Computed values

Q: What does phonons at Γ and the response to a field (r2SCAN+rVV10) give for Sb₂TeS₂ (C2/m)?
A: The effective POP energy is 20 meV.

Q: What does r2SCAN give for Mn5CrO8 (C2/m)?
A: The largest atom-resolved magnetic moment is 3.90 μ_B, the magnetization is 0.08 T and the energy gain of the FM state over the most stable alternative spin configuration is -64 meV per magnetic atom.

Task: estimate the HSE06 result for Mg2Si5N8 (Cc).
Answer: volume per atom 11.2 Å³/atom

Q: What does r2SCAN give for Sc2SO6 (P212121)?
A: The lattice contribution to the thermal conductivity at 300 K, maximized over direction (Boltzmann equation, r2SCAN functional) is 5.51 W m⁻¹ K⁻¹.

In the lab, Ca3V2O8 (R3c) shows a formation enthalpy of -3782.5 kJ/mol (298 K).
Q: What does r2SCAN give for calcium vanadium oxide (Ca₃V₂O₈) (C2/m)?
A: The E_form is -3.08 eV/atom.

Task: estimate the an independent-particle absorption spectrum (r2SCAN+rVV10, shifted to HSE06's gap) result for Ag3TaTe2Se2 (Cmm2).
Answer: calculated absorption onset offset E_onset − Eg 0.54 eV, Δn at 589 nm 0.148 and refractive index at 589 nm 2.91

In the lab, CaGaGe (P63/mmc) shows a volume of 22.31 Å³/atom (diffraction).
Q: What does r2SCAN give for CaGaGe (P63/mmc)?
A: The volume per atom is 22.1 Å³/atom.

Task: estimate the phonons at Γ and the response to a field (r2SCAN) result for strontium palladium oxide (Sr₄PdO₆) (R3̄c).
Answer: zero-frequency dielectric constant ε(0) given to AMSET 14.6 and effective POP energy 46 meV

Q: What does r2SCAN give for pseudowollastonite-type SrSiO₃?
A: The r2SCAN phonon thermal conductivity in the a direction at 300 K from Boltzmann transport theory is 2.66 W m⁻¹ K⁻¹, the κ_lat,b (300 K, BTE, r2SCAN) is 2.65 W m⁻¹ K⁻¹, the lattice thermal conductivity along [001] at 300 K obtained by solving the BTE with r2SCAN force constants is 3.40 W m⁻¹ K⁻¹, the mean free path above which phonons carry half of the heat at 300 K (Boltzmann transport, r²SCAN) is 31.8 nm, the directionally averaged lattice thermal conductivity κl at 300 K for a monoisotopic composition (Peierls–Boltzmann equation, r2SCAN) is 3.01 W m⁻¹ K⁻¹ and the τ_4ph⁻¹/τ_tot⁻¹ for heat-carrying modes (r2SCAN-BTE, T = 300 K) is 7.5 %.

Task: estimate the a calculation of effective masses (r2SCAN on HSE06+D3's structure, without spin-orbit coupling) result for SnTe2 (I-42d).
Answer: electron density-of-states effective mass 0.52 m_e, hole DOS mass 0.63 m_e, average effective mass of holes 0.48 m_e, minimum interband spacing to the next-higher band over near-edge electron states 0.00 eV, electron effective mass in the lightest direction 0.28 m_e and electron effective mass in the heaviest direction 0.55 m_e

Q: What does r2SCAN give for Ag₂MgSiTe₄ (I4̄2m)?
A: The crystallographic density Dx is 5.16 g/cm^3, the decomposition energy (negative if stable) is 18 meV atom⁻¹ and the cohesive energy per atom is 2.98 eV/atom.

Task: estimate the r2SCAN result for strontium scandium oxide (Sr₂Sc₂O₅) (Pbam).
Answer: modulus of rigidity 45 GPa and Young's modulus (Y) 118 GPa